DFT results

- HgO2Tl2 (P2_1/c): r2SCAN+rVV10 volume 21.1 Å³/atom
- Al2AsY5 (I4/mcm): r²SCAN volume 25.6 Å³/atom
- LiGaV4O8 (I-4): r2SCAN+U volume 10.3 Å³/atom
- AgCd2Cs3F9 (P-3m1): r²SCAN volume 17.8 Å³/atom
- Co3Ir2Ni2 (C2/m): r²SCAN volume 11.9 Å³/atom
- CaCo2 (Fd-3m): r²SCAN volume 15.7 Å³/atom
- Bi2CaZr (R-3m): r2SCAN+rVV10 volume 29.6 Å³/atom
- BiCsEu (P4/nmm): r2SCAN+rVV10 volume 47.1 Å³/atom
- CrNp2Rb2S6 (C2/m): r2SCAN+rVV10 volume 27.6 Å³/atom
- AgO8ScW2 (C2/c): r²SCAN volume 12.3 Å³/atom
- C10H4BrFO3 (P2_12_12_1): r2SCAN+rVV10 volume 11.3 Å³/atom
- MnMoP (P-62m): r²SCAN volume 12.8 Å³/atom
- As3Ba2BrO6 (P2_1/m): r²SCAN volume 20.5 Å³/atom
- Cu2O(AsO4) (Pnnm): r²SCAN volume 12.8 Å³/atom; vs measured: volume = 13.06 Å³/atom (diffraction)
- Ga4NbRh5 (P4/mmm): r²SCAN volume 13.9 Å³/atom
- Ti3Pd2Zn (Pmmm): r²SCAN volume 15.4 Å³/atom
- Na3OsO5 (P3121): r²SCAN volume 13.0 Å³/atom
- BaMgGa2Sn2 (P-3m1): r²SCAN volume 26.8 Å³/atom
- Al7Ga12Mg (R-3): r²SCAN volume 18.1 Å³/atom
- CuInS4Sc2 (Cmcm): r²SCAN volume 20.1 Å³/atom
- C2Hf2Ti (C2/m): r²SCAN volume 14.0 Å³/atom
- MgSc4Zn3 (R-3m): r²SCAN volume 19.5 Å³/atom
- C6H15CdN9O3 (Cc): r2SCAN+rVV10 volume 8.8 Å³/atom; vs measured: volume = 9.57 Å³/atom (296 K, diffraction)
- LaRuY2 (Cmcm): r²SCAN volume 28.7 Å³/atom